Simulation summary

We ran LDA on TiSi₃C₄(11-20) surface (space group No. 156) (7.8 Å thick film) (remark: doubtful: it includes the strain energy of another functional's geometry) and found that its surface energy is 2.52 J/m². When BeCdO₂ (space group No. 31) is calculated with PBEsol, the volume is 10.4 Å³ per atom. When anatase-type SnO2 (space group I41/amd) is calculated with PBE, the bulk modulus is 139 GPa. Experiment gives SnO2 (P42/mnm) a bulk modulus of 212.3 GPa (adiabatic). We ran PBE+D3(BJ) on Cd_Ga in 2H β-gallium selenide (1 out of 16) (remark: doubtful: the moment doesn't fit the electron count, so bands are partly filled on this k-mesh) and found that its calculated widest gap near the Fermi level is 0.464 eV and its calculated gap between filled and empty levels is 0.000 eV. As measured, undoped GaSe (P63/mmc) has a band gap of 2.01 eV (295 K, photoluminescence peak).